{"formula": "Cd3Ga2SnO8", "sg": "Cm", "case": "-1.2% biaxial strain in the (001) plane", "xc": "DFT-LDA", "cell volume per atom [Å^3/atom]": 12.4}
{"formula": "Hf3ZrTi2N6", "sg": "C2/m", "xc": "r2SCAN meta-GGA", "formation energy per atom [eV per atom]": -1.96}
{"formula": "SnSi3C2Ge2", "sg": "Cm", "case": "+2% uniaxial strain along [100]", "xc": "GGA-PBE", "calculated electronic band gap [eV]": 0.00}
{"formula": "TiSiO4 (titanium orthosilicate)", "sg": "F-43m", "xc": "GGA-PBEsol", "formation energy per atom [eV per atom]": -2.87}
{"formula": "NaAlH4 (sodium tetrahydroaluminate)", "sg": "I-4m2", "xc": "vdW-DF2", "remark": "doubtful: it includes the strain energy of another functional's geometry", "formation energy per atom [eV per atom]": -0.32, "observed": "NaAlH4 (I41/a): formation enthalpy = -115.5 kJ/mol (298 K)"}
{"formula": "BaSrMn2O6", "sg": "P-6m2", "case": "spins antiparallel between neighbouring (0001) planes", "xc": "PBEsol+U", "calculated direct band gap [eV]": 2.451}
{"formula": "YGaAl2N4", "sg": "P3m1", "xc": "WC", "conduction-band effective mass [m₀]": 0.22}
{"formula": "SrYZnTaO6", "sg": "F-43m", "xc": "revPBE", "conduction-band effective mass [m₀]": 0.82}
{"formula": "NbCu", "sg": "P4/mmm", "xc": "GGA-PBE", "lowest Γ-point phonon frequency excluding acoustic modes (imaginary reported as negative) [cm^-1]": 172.4}
{"formula": "CaSnPbCl6", "sg": "P312", "xc": "GGA-PBEsol", "calculated direct band gap [eV]": 2.809}
{"formula": "CeO2", "sg": "I41/amd", "xc": "PET-OMat-S (machine-learned potential)", "bulk elastic modulus [GPa]": 119, "observed": "CeO2 (cubic fluorite, Fm-3m): bulk modulus = 202 GPa (high-pressure powder XRD)"}
{"formula": "LuPb2AsSe6", "sg": "P4/mmm", "xc": "SevenNet-0 (machine-learned potential)", "remark": "without LO-TO splitting", "top zone-centre optical mode [cm^-1]": 223}
{"formula": "LiCo4PBi2", "sg": "P4/mmm", "xc": "GGA-PBEsol", "maximum spin magnetic moment on a single atom [μ_B]": 0.094}
{"formula": "TbCoGa", "sg": "Pnma", "xc": "GGA-PBE", "formation energy per atom [eV per atom]": -0.47}
{"formula": "MnCd2Al", "sg": "Fm-3m", "xc": "GGA-PBEsol", "average DOS within approximately ±0.2 eV of the Fermi level [states/eV per atom]": 0.596, "Fermi velocity averaged over the Fermi surface [10⁵ m/s]": 4.560, "spin polarization ratio near the Fermi energy [%]": -47.59, "maximum spin magnetic moment on a single atom [μ_B]": 3.368}
{"formula": "Tl4Au6S5", "sg": "P31m", "xc": "PET-OMat-S (machine-learned potential)", "cell volume per atom [Å^3/atom]": 29.4}